1. Fe3Ag (space group Pm-3m): WC density of states within about 0.2 eV of the Fermi energy 1.005 states/eV per atom, electron spin polarization in an energy window around E_F -57.51 %, largest local magnetic moment (spin contribution) 2.519 μ_B
2. CoSBr (space group Pmmn): vdW-DF density of states within about 0.2 eV of the Fermi energy 0.342 states/eV per atom
3. RbBe2BO3F2 (space group R32), on the lattice of KBe2BO3F2: PBEsol average electron effective mass 0.54 m_0
4. ThCoGa4 (space group Cmcm), -1.5% uniaxial strain along [001]: r2SCAN longest Ga–neighbour distance in the first coordination sphere 3.229 Å, average transverse strain 0.490 %
5. Mg2Sb2O7 (space group C2/m): LDA average electron effective mass 0.33 m_0
6. Sn2Si5Ge7 (space group Imm2), Imm2 order with 43% unlike pairs: r2SCAN density ρ 4.532 g/cm³, mean NN distance 2.433 Å, lattice parameter a 4.031 Å, b-axis length 28.23 Å, c-axis length 5.707 Å
7. ZnNi3O4 (space group R-3m), -2% biaxial strain in the (0001) plane: PET-OMat-S (machine-learned potential) energy relative to the unstrained structure 7.238 meV per atom, average in-plane normal stress (+ tensile, − compressive) -6.295 GPa
8. CdI2-type PtSe2, -1.5% biaxial strain in the (0001) plane: LDA+SOC density of states within about 0.2 eV of the Fermi energy 0.259 states/eV per atom
9. BAs (space group P63/mmc): PBEsol+SOC density of states within about 0.2 eV of the Fermi energy 0.304 states/eV per atom, ⟨v_F⟩ 11.28 10⁵ m/s
10. Ba2FeNbO6 (space group P4/mmm), +3% uniaxial strain along [100]: PBEsol (remark: not the ground state) density of states within about 0.2 eV of the Fermi energy 0.277 states/eV per atom, electron spin polarization in an energy window around E_F -37.05 %, largest local magnetic moment (spin contribution) 3.327 μ_B, energy relative to the unstrained structure 8.095 meV per atom, stress along the uniaxial loading direction (positive for tension) 6.554 GPa
11. Zr2Sn2S5Se3 (space group Pm): r²SCAN+D3(BJ) atomic volume 24 Å3/atom
12. Ta3Nb4C7 (space group C2/m): MS2 (remark: doubtful: it includes the strain energy of another functional's geometry) E_form -0.6 eV atom⁻¹
13. Gd2TiN3 (space group Immm), +2% biaxial strain in the (100) plane: PBEsol lattice parameter a 3.223 Å, b-axis length 4.811 Å, c-axis length 10.20 Å, density ρ 8.493 g/cm³, mean NN distance 2.258 Å, minimum distance from Ti to its nearest neighbors 2.181 Å
14. CrNiAs (space group P-62m): MACE-MPA-0 (machine-learned potential) atomic volume 13 Å3/atom [measured: volume 13.09 Å³/atom (diffraction)]
15. LuInGaAlO6 (space group Cm): PBE average electron effective mass 0.29 m_0
16. ordered Zr0.5Ti0.5Ge (space group Pmn21), on the lattice of ZrTiSi2: r2SCAN density of states within about 0.2 eV of the Fermi energy 0.240 states/eV per atom